DFT results

When PrMn₂Ge₂(100) surface (I4/mmm) (film thickness 3.9 Å) is calculated with mBEEF, the work function is 4.13 eV. When InAlSe₃ (R3m) is calculated with PET-OMAD-S+D3(BJ) (machine-learned potential) (remark: without LO-TO splitting), the highest optical phonon frequency at Γ is 416 1/cm. We ran LDA on ZnCdV2O7 (C2) (remark: doubtful) and found that its mh* (harmonic average over directions) is 2.269 m_0. We ran optB86b-vdW on Hf₄TaSe₁₀ (C2/m) and found that its DOS near EF (about ±0.4 eV) is 0.282 states/eV per atom. We ran r²SCAN on Mg₃Sc₄Rh (P4/mmm) and found that its DOS near EF (about ±0.2 eV) is 0.813 states/eV per atom and its highest spin magnetic moment among all atomic sites is 0.234 Bohr magnetons. We ran r²SCAN on a Zr substitutional on Hf in HfRhNiZn (I4̄m2) (1 out of 8) and found that its cell parameter a is 4.062 Å, its length of lattice vector c is 7.002 Å, its ⟨d⟩ from the doped site to its 12 NNs is 2.755 Å and its per-atom volume change ΔV/V0 is 0.219 %. When ScSeS(100) surface (P2₁) (film thickness 11.0 Å) is calculated with PBEsol (remark: doubtful: the cell's symmetry or starting geometry may have kept it from a lower structure), the work function is 4.38 eV. When Ta2CrCo3 (R-3m) is calculated with HSE06, the DOS near EF (about ±0.4 eV) is 0.554 states/eV per atom. We ran rVV10 on a S substitutional on Br in PdSe₆Br₂ (P1̄) (1 out of 6) (remark: doubtful: the moment doesn't fit the electron count, so bands are partly filled on this k-mesh) and found that its cell spin magnetic moment is 0.556 Bohr magnetons and its highest spin magnetic moment among all atomic sites is 0.143 Bohr magnetons. We ran r2SCAN-L on Sc2HfIn3 (P4/mmm) and found that its DOS near EF (about ±0.4 eV) is 0.809 states/eV per atom. When Ta₅Nb₂ (I4/mmm) is calculated with PBEsol, the average volume per atom is 17.6 A^3/atom. When the (110) surface of MgPtNiAl (F-43m) (17.0 Å film) is calculated with r2SCAN-L (remark: doubtful: it includes the strain energy of another functional's geometry), the surface energy per unit area is 1.23 J m-2. As measured, SrSm2Al2O7 (I4/mmm) has a shear modulus of 109.1 GPa (polycrystal, sound velocity) and a Young's modulus of 252.3 GPa (polycrystal, 94.8% dense, sound velocity). We ran MACE-MPA-0 (machine-learned potential) on SrSm₂Al₂O₇ (I4/mmm) and found that its polycrystalline shear modulus in the Voigt-Reuss-Hill approximation is 103.8 GPa, its Hill-averaged Young's modulus is 259.6 GPa, its elastic modulus C11 is 283.9 GPa, its elastic modulus C12 is 100.6 GPa, its elastic modulus C13 is 131.6 GPa and its elastic modulus C33 is 269.0 GPa. We ran PBEsol on LiCuHPS₄ (P1) and found that its ΔEf is -0.48 eV/atom. When a neutral Se vacancy (next to 3 Ca, 1 Mn and 2 Sn) in Ca₂MnSnSe₄ (P2/m) (vs. pure elements, 32 atoms/cell) is calculated with PBEsol, the defect formation enthalpy ΔHf is 3.04 eV. When MgPtCuIn(110) surface (F4̄3m) (film thickness 9.0 Å) is calculated with PBEsol, the surface energy per unit area is 0.99 J m-2.